Computed values

With DFT-PBEsol, we obtain for RuGe2 (space group I4/mmm) a calculated band gap of 0.00 eV.

When unstrained KTaO3 (perovskite, Pm-3m) is measured, the band gap is 3.5 eV (approximate). With HSE06@PBE, we obtain for KTaO3 (space group Pm-3m) (-0.75% biaxial strain in the (001) plane) a calculated band gap of 3.96 eV.

In the lab, SiO2 (P3221) shows an optical gap of 8.5 eV (the onset of absorption, not the exciton's peak, at 80 K, by optical absorption, on a single crystal). Calculations on beta-cristobalite SiO2 (space group I-42d) (external pressure of 4 GPa) with DFT-PBEsol yield a calculated band gap of 6.21 eV.

Calculations on ordered Sc0.5Al0.5N (space group P-4m2) (+1% (001) biaxial strain) with HSE03 yield a calculated band gap of 3.13 eV.